{"formula": "LiCoPO4", "sg": "I-4", "case": "neutral P interstitial, 35-atom cell", "xc": "DFT-PBEsol", "theoretical widest gap near the Fermi level [eV]": 0.385, "theoretical gap between filled and empty levels [eV]": 0.385, "experiment": "undoped LiCoPO4 (Pnma): optical gap 4.6 eV (powder, main absorption edge in diffuse reflectance)"}
{"formula": "RuNi2Si6", "sg": "P-3m1", "case": "Fe substituting for Ni, 25% Fe", "xc": "DFT-r2SCAN", "density of states within about 0.4 eV of the Fermi level [states/eV per atom]": 0.353}
{"formula": "In3P2As", "sg": "P3m1, no. 156", "case": "(11-20) surface plane, thickness t = 8.3 Å", "xc": "PBE+D3", "remark": "doubtful: it includes the strain energy of another functional's geometry", "surface energy [J/m2]": 0.69}
{"formula": "Hg2ZnSeTe2", "sg": "Imm2, no. 44", "case": "(100) surface plane, thickness t = 6.6 Å", "xc": "DFT (LDA)", "theoretical band gap [eV]": 1.02}
{"formula": "AlN", "sg": "Fm-3m", "case": "(001) surface, 4.0 Å film", "xc": "DFT-PBEsol", "electron affinity [eV]": 1.98, "experiment": "AlN (phase not stated): electron affinity 1.9 eV (clean surface, approximate)"}
{"formula": "niobium tungsten telluride (NbWTe4)", "sg": "P-6m2, no. 187", "case": "Sc incorporated on the Nb sublattice, on 1 of 4 sublattice sites", "xc": "rev-vdW-DF2", "lattice constant a [Å]": 3.621, "lattice constant c [Å]": 14.00, "mean distance from the doped site to its 6 nearest neighbours [Å]": 2.861, "change in volume per atom [%]": 1.857}
{"formula": "yttrium gallium oxide (YGaO3)", "sg": "R32, no. 155", "xc": "DFT-PBEsol", "formation energy [eV/atom]": -2.65}
{"formula": "rock-salt LiCl", "sg": "Fm-3m", "case": "(110) surface, 9.1 Å film", "xc": "RPBE", "theoretical smallest direct gap [eV]": 5.054, "experiment": "bulk LiCl (Fm-3m): band gap 9.5 eV (approximate, exciton absorption not clearly separated, optical absorption)"}